Simulation summary

crystal & symmetry & case & functional & cell volume per atom [Å³/atom] & observed \\
\hline
nickel monosilicide (NiSi) & Pmmn & under 8 GPa & PET-OMAD-S (machine-learned potential) & 11 & NiSi (Pnma) at ambient pressure: volume 12.10 Å³/atom (diffraction) \\
AsGa$_2$In$_3$P$_4$ & R3m & under 8 GPa & MACE-MPA-0 (machine-learned potential) & 23 & - \\
In3P2As & P3m1 & - & SevenNet-l3i5 (machine-learned potential) & 27 & - \\
Ge2BiSb3Se8 & C222 & - & PET-OMAD-S (machine-learned potential) & 26 & - \\
Br$_3$K$_2$ & R$\bar{3}$c & under 4 GPa & CHGNet 0.3.0 (machine-learned potential) & 30 & - \\
L12 MnNi$_3$ & Pm$\bar{3}$m & -0.5% biaxial strain parallel to (111) & DFT-PBEsol & 11 & unstrained MnNi3 (Pm-3m): volume 11.60 Å³/atom (diffraction) \\
cubic perovskite barium titanate & - & +2% biaxial strain parallel to (001) & rigid-ion Morse (force field) & 13 & unstrained BaTiO3 (Pm-3m): volume 12.86 Å³/atom (diffraction) \\
Co$_2$Mn & P$\bar{3}$m1 & under 2.5 GPa & PW91 & 10 & - \\